Q: What does r2SCAN give for ZnCu2 (I4/mmm)?
A: The volume is 12.2 Å³/atom.

Q: What does PBEsol give for manganese(II) chromite (MnCr₂O₄) (#216) (remark: doubtful)?
A: The hole mass (harmonic mean over directions) is 2.726 m_e.

Q: What does PBE give for Au2PbS3 (Cc) (-0.5% uniaxial strain along [010])?
A: The lattice constant a is 7.808 Å, the lattice constant b is 15.99 Å, the lattice constant c is 6.737 Å, the density is 5.507 g/cm³, the mean distance to the nearest neighbour is 2.380 Å and the shortest distance from Au to its first shell of neighbours is 2.295 Å.

Q: What does r2SCAN+rVV10 give for SiH (P-3m1)?
A: The volume is 16.0 Å³/atom.
Experimentally, SiH (P-3m1) has a volume of 17.15 Å³/atom (diffraction).

Task: estimate the LDA result for ordered Hf₀.₅Zr₀.₅ (#187) (3 GPa).
Answer: density of states within about 0.2 eV of the Fermi level 0.938 states/eV per atom and mean Fermi velocity 2.970 10⁵ m/s

Q: What does PBEsol give for CrHfN₃Nb (#156) (+2% uniaxial deformation along [0001])?
A: The mean transverse strain is -0.543 %.

Task: estimate the r2SCAN result for niobium(IV) chloride (NbCl₄) (#12) (2 GPa).
Answer: theoretical smallest direct gap 1.238 eV

Task: estimate the r2SCAN result for InN₆Sc₄Y (#12).
Answer: shortest distance from Y to its first shell of neighbours 2.307 Å and longest distance from Y to its first shell of neighbours 2.376 Å